* Li2PtF6 [P42/mnm], (001) surface, 9.2 Å film: GGA-PBEsol ionization potential (IP) 6.9 eV
* NiFe [P-6m2], (11-20) surface, 4.9 Å film: MACE-MPA-0 (machine-learned potential) surface energy γ 2.4 J m⁻²
* double perovskite Cs2AgInF6 [Fm-3m], (110) surface, 9.6 Å film: GGA-PBEsol average distance from each atom to its closest neighbor 2.290 angstrom, film thickness measured between the outermost atomic centers 8.918 angstrom, shortest interatomic distance 2.013 angstrom
* WMo3Ge4Si4 [P4mm, tetragonal], Bi incorporated on the Si sublattice (BiSi) (next to 3 Ge, 3 Mo, 2 Si and 2 W), site fraction 1/8: WC (remark: doubtful: it includes the strain energy of another functional's geometry) substitution energy 3.3 eV
* ZrSi2-type HfGe2, (001) surface, 5.6 Å thick: GGA-PBEsol surface energy γ 1.5 J m⁻²
* WMoS2Se2 [Cm, monoclinic], 2D sheet, layer count 1: PBE+D3(BJ) electron affinity (EA) 3.9 eV
* Ti3Pd5 [P4/mmm]: r²SCAN average DOS within approximately ±0.2 eV of the Fermi level 0.645 states/eV per atom
* Sc3Al2InN6 [Cm, monoclinic]: PET-OMat-S (machine-learned potential) V/N 11 Å³/atom
* GeSb2Se4, As substituting for Se (next to 3 Sb) in a sheet, under +2.4% of biaxial strain in its plane, 6.25% As: LDA (remark: doubtful) electron work function 5.6 eV
* RuFe2Ni [P4/mmm], (110) surface, 4.2 Å film: GGA-PBE magnetic moment per atom 1.9 μ_B/atom
* chalcopyrite ZnSiP2 [I-42d]: LDA volumetric mass density 3.532 g/cm³, average distance from each atom to its closest neighbor 2.263 angstrom, cell parameter a 5.305 angstrom, lattice parameter c 10.38 angstrom, average distance between Si and its 4 nearest neighbours 2.244 angstrom; vs experimental value: density 3.35 g/cm³ (chalcopyrite, pycnometric), a = 5.4, c = 10.44 Å
* Bi4S4BrCl3 [Pm, monoclinic]: PBE+D3(BJ) volumetric mass density 6.198 g/cm³, average distance from each atom to its closest neighbor 2.738 angstrom, cell parameter a 7.927 angstrom, cell length b 4.005 angstrom, lattice parameter c 9.709 angstrom, β (conventional cell) 90.43 deg
* Li4La2TlIn [R-3m], Si substituting for Tl, 1 in 4: MACE-MPA-0 (machine-learned potential) substitution energy 0.1 eV
* PbSiC2 [P3m1, trigonal], Ge incorporated on the Si sublattice (GeSi) (site 3 of 3), site fraction 1/12: GGA-PBEsol substitution energy 0.8 eV
* HfSSe [C2/m, monoclinic], 2D sheet, number of layers: 2: PET-OMAD-S+D3(BJ) (machine-learned potential) cleaving energy 0.7 J m⁻²
* stishovite (SiO2) [P4_2/mnm, tetragonal], (001) surface, 6.7 Å thick: revPBE electron affinity (EA) 4.4 eV; vs experimental value: SiO2 (phase not stated): electron affinity 0.9 eV
* CaSiGe [R3m, rhombohedral], Sb incorporated on the Ge sublattice (SbGe), 12.5% Sb doping: GGA-PBEsol average DOS within approximately ±0.4 eV of the Fermi level 0.310 states/eV per atom
* LaFe4P12 [Im-3], neutral Fe vacancy, 34-atom cell, from the pure elements: r²SCAN (remark: doubtful: it includes the strain energy of another functional's geometry) E_form 3.7 eV
* TaS2 [R-3m, rhombohedral], 2D sheet, layer count 1: PBE+D3(BJ) average DOS within approximately ±0.2 eV of the Fermi level 0.491 states/eV per atom
* SrCuSb [P63/mmc], Sn substituting for Sb, 1 in 8: SevenNet-l3i5 (machine-learned potential) substitution energy 0.9 eV
* InGaAl2Sb4 [I-42m, tetragonal]: GGA-PBEsol V/N 30 Å³/atom
* Li3Cl2I [I4/mmm], (100) surface, 5.8 Å film: GGA-PBEsol (remark: doubtful: the cell's symmetry or starting geometry may have kept it from a lower structure) ionization potential (IP) 4.7 eV
* NbWMo2Se8 [P-6m2, hexagonal], Bi incorporated on the Se sublattice (BiSe) (site 4 of 4), site fraction 1/24: r2SCAN+D3(BJ) substitution energy 2.6 eV
* FeCoPtNi [Pmmm, orthorhombic]: GGA-PBEsol cell parameter a 3.585 angstrom, cell length b 3.607 angstrom, lattice parameter c 3.685 angstrom
* Al2PAs [P3m1, trigonal], (11-20) surface, 7.9 Å thick: GGA-PBE average distance from each atom to its closest neighbor 2.374 angstrom, film thickness measured between the outermost atomic centers 6.577 angstrom, shortest interatomic distance 2.322 angstrom
* GeSi5C5Sn [P3m1, trigonal], neutral vacancy on the Si sublattice (VSi) (site 3 of 5), 36-atom supercell: GGA-PBEsol mean radial displacement of the defect's first coordination shell (positive outward) 0.369 angstrom, largest displacement of a host atom 0.435 angstrom
* ZrCuSi2 [P4/nmm, tetragonal]: GGA-PBEsol average DOS within approximately ±0.2 eV of the Fermi level 0.423 states/eV per atom
* Zn2SnGeN4 [Pc]: PET-MAD-S 1.6 (machine-learned potential) V/N 12 Å³/atom
* BaAg2TiSe4 [I222, orthorhombic]: PET-MAD-S 1.6 (machine-learned potential) V/N 27 Å³/atom
* As2Se3 [P2_1/c, monoclinic], 2D sheet, number of layers: 2: PBE+D3(BJ) calculated VBM–CBM gap 1.1 eV; vs experimental value: bulk As2Se3 (monoclinic, P21/c): optical gap 2.0 eV (single crystal, 10 K, direct-transition fit to absorption edge)
* Lu3NbO7 [Cmcm, orthorhombic]: GGA-PBE cell parameter a 10.37 angstrom, cell length b 7.229 angstrom, lattice parameter c 7.364 angstrom, volumetric mass density 8.782 g/cm³, average distance from each atom to its closest neighbor 2.067 angstrom, average distance between Nb and its 6 nearest neighbours 1.969 angstrom
* CaMnSn [P4/nmm], (100) surface, 4.4 Å film: r²SCAN (remark: not the ground state; doubtful: it includes the strain energy of another functional's geometry) surface energy γ 0.9 J m⁻²